Calculated properties

Task: estimate the PBE0@PBE result for HZO (Pmmn) (at 8 GPa).
Answer: theoretical VBM–CBM gap 6.9 eV

Q: What does PBE give for InScLa<sub>2</sub>O<sub>6</sub> (P4/mmm)?
A: The theoretical VBM–CBM gap is 1.8 eV.

Q: What does PBEsol give for NbTaSi<sub>4</sub> (P2)?
A: The theoretical VBM–CBM gap is 0.0 eV.

Q: What does PBEsol give for a 2D slab of NbBiS<sub>2</sub>Se<sub>2</sub>?
A: The theoretical VBM–CBM gap is 0.2 eV.

Q: What does rev-vdW-DF2 give for Mo<sub>3</sub>WSe<sub>2</sub>Te<sub>6</sub> (P-6m2) (+3.38% shear strain between [11-20] and [1-100])?
A: The theoretical VBM–CBM gap is 0.4 eV.

Q: What does HSE06@PBE give for Lu<sub>2</sub>MgO<sub>4</sub> (I4/mmm) (at 3 GPa)?
A: The theoretical VBM–CBM gap is 5.2 eV.

Q: What does PBEsol give for cadmium carbonate (R-3c) (on the lattice of ZnCO3)?
A: The theoretical VBM–CBM gap is 3.6 eV.

Task: estimate the HSE06 result for a 2D slab of SnGeSe<sub>2</sub> (+1.2% biaxial strain in its plane) (remark: doubtful: the k-points may have missed a band edge, or a crossing of bands).
Answer: theoretical VBM–CBM gap 1.7 eV

Q: What does HSE06 give for zirconium titanate (Cmmm) (+2.25% shear strain between [100] and [001])?
A: The theoretical VBM–CBM gap is 3.6 eV.
Experiment gives unstrained ZrTiO4 (alloy, Pbcn) a band gap of 3.65 eV (diffuse reflectance at room temperature).

Q: What does PBE+D3(BJ) give for GeSnO2 (P21/m) (at 9 GPa)?
A: The theoretical VBM–CBM gap is 0.0 eV.

Task: estimate the PBEsol result for Sc<sub>2</sub>PbB<sub>2</sub>O<sub>7</sub> (R32).
Answer: theoretical VBM–CBM gap 4.1 eV

Task: estimate the HSE06@PBE result for HgZn3S4 (P3m1).
Answer: theoretical VBM–CBM gap 1.8 eV

Task: estimate the HSE06@PBE result for WGeSiS<sub>6</sub> (P2).
Answer: theoretical VBM–CBM gap 0.9 eV

Task: estimate the PBEsol result for K<sub>2</sub>O<sub>6</sub>IBr (Cm) (remark: doubtful).
Answer: theoretical VBM–CBM gap 2.4 eV

Task: estimate the HSE06@PBE result for SnSiC2 (P-3m1).
Answer: theoretical VBM–CBM gap 1.4 eV

Q: What does r²SCAN+rVV10 give for Al<sub>2</sub>IrRh (P4/mmm) (on the lattice of RhCoAl2)?
A: The theoretical VBM–CBM gap is 0.0 eV.

Task: estimate the PBEsol result for Rh<sub>3</sub>ScC (Pm-3m).
Answer: theoretical VBM–CBM gap 0.0 eV

Task: estimate the LDA result for GeSi<sub>2</sub>N<sub>4</sub> (Pm) (+1.6% uniaxial strain along [100]).
Answer: theoretical VBM–CBM gap 3.9 eV

Q: What does HSE06@PBE give for KNbO3 (Pm-3m) (+0.75% biaxial strain in the (001) plane) (remark: doubtful: a single step from semilocal orbitals may not be sound here)?
A: The theoretical VBM–CBM gap is 3.4 eV.

Task: estimate the GW (G₀W₀@PBE) result for GaInN<sub>2</sub> (P3m1).
Answer: theoretical VBM–CBM gap 0.7 eV
In the lab, In0.5Ga0.5N (alloy, wurtzite, P63mc) shows a band gap of 1.75 eV (film, 295 K, optical absorption).

Task: estimate the rSCAN result for a 2D slab of InBiTe<sub>3</sub>.
Answer: theoretical VBM–CBM gap 0.6 eV

Q: What does rev-vdW-DF2 give for Sc<sub>2</sub>Ge<sub>2</sub>Te<sub>5</sub> (P-3m1)?
A: The theoretical VBM–CBM gap is 0.6 eV.

Task: estimate the PBE result for zinc-blende GaP (F-43m).
Answer: theoretical VBM–CBM gap 1.5 eV
Experimentally, it has a band gap of 2.26 eV (approximate).

Q: What does vdW-DF-C09 give for RuMn (Amm2) (on the lattice of MnNi)?
A: The theoretical VBM–CBM gap is 0.0 eV.

Task: estimate the r2SCAN result for Ba2LaNbO6 (P4/mmm) (at 7.5 GPa).
Answer: theoretical VBM–CBM gap 0.0 eV

Q: What does r²SCAN+rVV10 give for InB7P8 (Pmm2)?
A: The theoretical VBM–CBM gap is 0.0 eV.

Q: What does PBE give for CdPd<sub>2</sub>Li (Fm-3m)?
A: The theoretical VBM–CBM gap is 0.0 eV.

Q: What does vdW-DF-C09 give for AsZrN2Cl (I-4m2)?
A: The theoretical VBM–CBM gap is 0.0 eV.

Task: estimate the AM05 result for CdHgTe2 (Pmc21) (+1.2% uniaxial strain along [100]) (remark: doubtful: the gap is so narrow that the bands may be crossed or inverted).
Answer: theoretical VBM–CBM gap 0.1 eV

Q: What does PBEsol give for Zn<sub>2</sub>Sn<sub>2</sub>S<sub>3</sub>Se (P3m1) (on the lattice of Hg2Zn2S3Se)?
A: The theoretical VBM–CBM gap is 0.0 eV.

Q: What does HSE06 give for ZB indium phosphide (+2% biaxial strain in the (001) plane)?
A: The theoretical VBM–CBM gap is 1.1 eV.
In the lab, unstrained InP (sphalerite, F-43m) shows a band gap of 1.35 eV (at Γ).

Task: estimate the PBE result for ZnCr2Te4 (Fd-3m).
Answer: theoretical VBM–CBM gap 0.0 eV